Calculated properties

Formula, Space group, System, Method, Remark, Result, expt.
CrAuS2, #164, -, RPBE, doubtful: it includes the strain energy of another functional's geometry, formation energy -0.17 eV/atom, -
SnSi3O8, #143, -, r2SCAN, doubtful, hole mass (harmonic mean over directions) 2.408 m_e, -
Zn2SeS, P3m1, -2% uniaxial strain along [11-20], r²SCAN+D3(BJ)-ATM, -, lowest optical phonon at the zone centre (negative if imaginary) 45.47 cm⁻¹; mean electronic relative permittivity 5.848; long-wavelength refractive index (mean over directions) 2.418, -
Sn4S2TeSe, #6, -, HSE06, -, calculated smallest direct gap 1.083 eV, -
Fe, #225, -, SevenNet-l3i5 (machine-learned potential), -, volume 10.7 Å³/atom, "Fe (Im-3m): volume 11.78 Å³/atom (298 K, diffraction)"
Fe2CuSe4, #227, -, r2SCAN, doubtful: it includes the strain energy of another functional's geometry, formation energy -0.20 eV/atom, -
Ti2NbHfO8, #8, (001)-plane biaxial strain: +1.5%, r2SCAN, -, "energy relative to the unstrained cell 5.813 meV/atom; mean in-plane stress, positive in tension 5.012 GPa", -
GaScO3, #8, -, LDA, -, volume 10.9 Å³/atom, -
AgLaOS, #119, in the unit cell of YAgOS, HSE03, -, calculated band gap 0.99 eV, -
Pb2SnTiO6, Pmm2, -, GW (G0W0 from PBE), -, calculated band gap 3.27 eV, -
Sn4Ni3Pd, #6, (100)-plane biaxial strain: +1%, PBEsol, -, longest distance from Sn to its first shell of neighbours 2.805 Å; strain normal to the (100) plane -1.299 %, -
Li2O, Pn-3m, -, MACE-MPA-0 (machine-learned potential), -, volume 12.7 Å³/atom, Li2O (Fm-3m): volume 8.22 Å³/atom (diffraction)
Pb5S4Se, #119, -, PBEsol, doubtful, electron effective mass 0.57 m_e, -
NiFe2B, #82, (001)-plane biaxial strain: +1.5%, PBEsol, -, strain normal to the (001) plane -0.976 %, -
La2PdCuSb4, P-4m2, +1.5% biaxial strain in the (001) plane, PBEsol, -, calculated band gap 0.00 eV, -
B3N2P, #44, -, PET-OMAD-S (machine-learned potential), -, lowest optical phonon at the zone centre (negative if imaginary) 369.3 cm⁻¹, -